Simulation summary

Q: What does rVV10 give for CrMo3O12 (Pm) (+1% uniaxial strain along [010])?
A: The volume is 13 A^3/atom.

Task: estimate the PBE+D3 result for tin(IV) oxide (P6₃mc) (+4.5% biaxial (0001) strain at constant perpendicular cell length).
Answer: strain energy 52.90 meV per atom and average in-plane stress (tensile positive) 13.04 GPa

Q: What does HSE03 give for CeIrAs (P6₃/mmc) (using the CeNiAs cell parameters)?
A: The calculated electronic band gap is 0.0 eV.

Task: estimate the PET-OMAD-S (machine-learned potential) result for PbGe₂ (P3m1).
Answer: volume 28 A^3/atom

Task: estimate the DFT-PBEsol result for D019 trititanium aluminide.
Answer: formation energy per atom -0.3 eV/atom
In experiments on it, the formation enthalpy is -101.2 kJ/mol (from fcc Al and alpha-Ti).

Task: estimate the PET-OMat-S (machine-learned potential) result for CoNi₄Si₁₀ (R3̄m).
Answer: formation energy per atom -0.4 eV/atom

Q: What does PET-OMAD-S (machine-learned potential) give for SrBiO3 (P21/c) (+4.5% biaxial strain in the (001) plane)?
A: The strain energy is 41.13 meV per atom and the average in-plane stress (tensile positive) is 9.071 GPa.

Task: estimate the PET-OMat-S (machine-learned potential) result for GaAlNP (P3m1).
Answer: elastic stiffness constant C44 41.73 GPa

Q: What does WC give for NiSi (Pmmn) (+1.5% uniaxial strain along [010], other dimensions held)?
A: The density of states within about 0.2 eV of the Fermi energy is 0.278 states/eV per atom and the mean magnitude of the group velocity on the Fermi surface is 5.803 10⁵ m/s.

Task: estimate the hybrid DFT (HSE06) result for BaSc2HfO6 (R32).
Answer: calculated direct band gap 4.228 eV

Task: estimate the DFT (LDA) result for cadmium monosulfide (P3m1) (+3% equibiaxial strain in (0001)).
Answer: directionally averaged hole effective mass (harmonic mean) 0.269 m_0
Measurements on unstrained CdS (P63mc) find a hole mass of 0.8 m_e (density-of-states).

Q: What does TPSS give for Ta₂WMoS₈ (Pmm2)?
A: The density of states within about 0.4 eV of the Fermi energy is 0.328 states/eV per atom.

Q: What does revTPSS give for V2Mo2Ge3Si5 (Amm2) (on the lattice of Nb2Mo2Ge3Si5)?
A: The density of states within about 0.4 eV of the Fermi energy is 0.382 states/eV per atom.

Task: estimate the DFT-PBE result for Hg₄SnGeSe₈ (C2) (uniaxial [010] strain of +1.2%).
Answer: cell length a 8.275 angstrom, cell length b 11.99 angstrom, c lattice constant 8.278 angstrom, calculated density 6.573 g/cc, average nearest-neighbour interatomic distance 2.563 angstrom and smallest first-neighbour distance of tin 2.583 angstrom

Task: estimate the DFT (r2SCAN) result for TlAlH₄ (P4/mmm) (remark: doubtful: it includes the strain energy of another functional's geometry).
Answer: ΔE (vs. I4/mcm phase) 2.92 meV per atom

Task: estimate the DFT-PBE result for ordered GeS₀.₂Te₀.₈ (I4/mmm).
Answer: volume 26 A^3/atom

Task: estimate the DFT-PBE result for Lu₃GaO₆ (R3) (using the In₃GaO₆ cell parameters).
Answer: average electron effective mass 0.38 m_0

Q: What does HSE06@PBE give for ordered Mg₀.₂₅Zn₀.₇₅O (Amm2) (uniaxial [010] strain of -2.4%)?
A: The calculated electronic band gap is 3.0 eV.
Experimentally, Mg0.25Zn0.75O (alloy, P63mc) has a band gap of 3.83 eV (film, optical absorption).

Q: What does GFN1-xTB (tight binding) give for ordered Si₂.₅Ge₀.₅N₄ (Pm) (+1.5% equibiaxial strain in (001))?
A: The directionally averaged hole effective mass (harmonic mean) is 1.834 m_0, the strain energy is 5.108 meV per atom and the average in-plane stress (tensile positive) is 4.661 GPa.

Task: estimate the DFT-PBEsol result for KAuH2O2 (Pm).
Answer: calculated density 5.831 g/cc, average nearest-neighbour interatomic distance 1.445 angstrom, cell length a 3.040 angstrom, cell length b 4.159 angstrom, c lattice constant 6.221 angstrom and lattice parameter β (conventional cell) 102.1 degrees

Q: What does PET-MAD-S 1.6 (machine-learned potential) give for B2 ruthenium monoaluminide (+1.6% [001] uniaxial strain, lateral dimensions fixed)?
A: The strain energy is 3.173 meV per atom and the longitudinal stress in uniaxial tension (+) or compression (−) is 4.683 GPa.

Q: What does DFT-PBEsol give for In₂Ga₃NAs₄ (R3m)?
A: The density of states within about 0.2 eV of the Fermi energy is 0.092 states/eV per atom.

Task: estimate the DFT-PBE result for CaCdZnS₃ (P3m1) (-1% equibiaxial strain in (0001)).
Answer: calculated electronic band gap 1.5 eV

Task: estimate the GFN1-xTB (tight binding) result for 3R-tungsten(IV) selenide.
Answer: calculated electronic band gap 1.3 eV
Experiment gives WSe2 (layered bulk crystal, P63/mmc) a band gap of 1.32 eV (scanning tunnelling spectroscopy).

Q: What does DFT-PBE give for CoAuIn4 (R-3m) (+1.2% biaxial strain in the (10-10) plane)?
A: The volume is 23 A^3/atom.

Task: estimate the PET-MAD-S 1.6 (machine-learned potential) result for In₃Ga₂AlSb₆ (P3m1).
Answer: elastic stiffness constant C44 20.91 GPa

Task: estimate the PET-OMat-S+D3(BJ) (machine-learned potential) result for GeSi₂O₆ (C222).
Answer: volume 15 A^3/atom

Task: estimate the DFT-PBEsol result for a two-dimensional crystal of SnTiSe₃Te (remark: doubtful).
Answer: work function 5.2 eV

Q: What does DFT-PBE give for Hg₂Cd (I4/mmm) (using the Hf₂Cd cell parameters)?
A: The lowest zone-center optical phonon frequency (negative if imaginary) is 29.66 cm^-1.

Q: What does DFT-PBE give for ZnZr2NiIn (Cmmm) (at 2.5 GPa)?
A: The volume is 18 A^3/atom.

Task: estimate the DFT (r2SCAN) result for Y₃Sc₂InN₆ (P2/m).
Answer: average In-site bond length (4 nearest neighbors) 2.410 angstrom

Task: estimate the PBE+U result for EuCu₁₂Zn (Fm3̄c).
Answer: volume 14 A^3/atom